Simulation summary

GGA-PBEsol predicts that Sn$_4$AsSbBr$_2$ in P2/m has an atomic volume of 29 Å³/atom.
DFT-LDA gives YbCo$_2$ in Fd$\bar{3}$m (biaxially strained by +1% in the (001) plane) (remark: 4f moments left out) a magnetization M of 0.4 μB/atom.
SCAN+rVV10 gives Ga$_3$SbN$_3$As in P3m1 (lattice fixed to that of Ga$_3$AlN$_3$As) (remark: doubtful: this method may have relaxed the cell to another structure than the given one) a density of states within about 0.2 eV of the Fermi energy of 0.220 states/eV per atom.
GGA-PBEsol predicts that Hf$_2$PtSi$_2$ in Immm (remark: without LO-TO splitting) has a top zone-centre optical mode of 484 1/cm.
HSE06 hybrid DFT predicts that Cd$_3$SnS$_2$Se$_2$ in Cmmm has an atomic volume of 23 Å³/atom.
GGA-PBEsol predicts that Ta$_5$Ru in Cmmm has a heat of formation of -0.2 eV/atom.
PET-MAD-S 1.6 (machine-learned potential) predicts that SrSbS$_2$Cl in C2/m (remark: without LO-TO splitting) has a top zone-centre optical mode of 326 1/cm.
rSCAN gives Zr$_4$C$_3$N in P4/mmm (remark: doubtful: it includes the strain energy of another functional's geometry) a heat of formation of -1.3 eV/atom.
HSE06 hybrid DFT gives HfTiO in P3m1 a theoretical E$_{gap}$ of 0.0 eV.
BEEF-vdW gives In$_4$PAs$_3$ in P3m1 a heat of formation of -0.2 eV/atom.
SCAN+rVV10 predicts that PtZr$_2$S$_3$Se$_3$ in P3m1 has a heat of formation of -1.3 eV/atom.
PET-OMAD-S (machine-learned potential) gives CaScSe2 in P4/mmm a Hill shear modulus of 41.14 GPa, an aggregate Young's modulus Y (VRH) of 103.1 GPa, an elastic stiffness c11 of 118.7 GPa, an elastic stiffness c12 of 70.05 GPa, an elastic stiffness c13 of 20.60 GPa and an elastic stiffness c33 of 166.6 GPa.
HSE06 hybrid DFT predicts that MgNbNi$_2$ in P4/mmm has a softest optical mode frequency at q = 0 (negative if unstable) of 146.9 1/cm.
PET-OMat-S (machine-learned potential) predicts that WIr$_2$Ni in P4/mmm has a bulk elastic modulus of 298 GPa.
GGA-PBEsol gives MnPtBr$_6$ in R$\bar{3}$ (remark: not the ground state) a softest optical mode frequency at q = 0 (negative if unstable) of 58.83 1/cm.
r²SCAN+rVV10 gives silicon disulfide (SiS$_2$) in P4$_2$/nmc a theoretical E$_{gap}$ of 1.9 eV.
WC predicts that Ba$_2$OsBiO$_6$ in R$\bar{3}$ (remark: not the ground state) has a largest local spin magnetic moment μ$_{spin}$ of 1.586 Bohr magnetons.
DFT-LDA predicts that SrMgC2O6 in R-3 has an atomic volume of 11 Å³/atom.
r2SCAN meta-GGA gives Lu3SeS2 in P-3m1 a bulk resistivity × MFP, c direction of 13.91 10⁻¹⁶ Ω m².
r2SCAN meta-GGA predicts that wurtzite beryllium sulfide in P6$_3$mc (at 4.5 gigapascals) has a relative volume variation of -4.202 %.
r²SCAN+rVV10 predicts that ZnB2GeO6 in R-3 (remark: doubtful) has a hole conductivity effective mass (directional harmonic mean) of 1.922 mₑ.
GGA-PBEsol gives Fe$_3$In in Pm$\bar{3}$m (remark: without LO-TO splitting) a top zone-centre optical mode of 271 1/cm.
r2SCAN meta-GGA gives CaZrPbO5 in P-1 an atomic volume of 14 Å³/atom.
PET-OMAD-S+D3(BJ) (machine-learned potential) predicts that AlPS4 in I-4 has an atomic volume of 20 Å³/atom. As measured, AlPS4 (P222) has a volume of 23.99 Å³/atom (diffraction).
HSE06 hybrid DFT predicts that Sr2AlNbO6 in Fm-3m (+1.5% uniaxial strain along [111]) has a theoretical E$_{gap}$ of 4.5 eV.
PET-OMat-S (machine-learned potential) predicts that Ta3GeAs5 in C2 has a Hill shear modulus of 57.69 GPa, an aggregate Young's modulus Y (VRH) of 152.6 GPa, a largest normal-mode wavenumber at the simulation cell's Brillouin-zone center of 213.0 1/cm, an energy relative to the composition-weighted average of TaGe$_2$ and TaAs$_2$ in their P6222 forms of 10.51 meV atom⁻¹, a Poisson's ratio (Voigt–Reuss–Hill average) of 0.323 and a longitudinal wave velocity of the polycrystalline aggregate of 4.520 km s⁻¹.
HSE06 hybrid DFT predicts that Mg$_2$CoPtSb$_2$ in P$\bar{4}$m2 has a density of states within about 0.4 eV of the Fermi energy of 0.442 states/eV per atom and a largest normal-mode wavenumber at the simulation cell's Brillouin-zone center of 297.4 1/cm.
HSE06 hybrid DFT gives MgBeGe$_2$As$_3$P in P1 a theoretical E$_{gap}$ of 1.3 eV.
r2SCAN meta-GGA gives InAlMo$_2$O$_8$ in P$\bar{3}$m1 (biaxially strained by +1% in the (0001) plane) an atomic volume of 16 Å³/atom.
SCAN gives Co2Si2Ge in P-3m1 a density of states within about 0.2 eV of the Fermi energy of 0.321 states/eV per atom.
PBEsol+D3(BJ) gives Al$_2$BP$_2$As in I$\bar{4}$m2 (uniaxially strained by +2% along [100]) a longitudinal stress in uniaxial tension (+) or compression (−) of 2.896 GPa.
GGA-PBEsol predicts that ScInGa$_2$N$_4$ in P3m1 (at 1.5 gigapascals) has an atomic volume of 13 Å³/atom.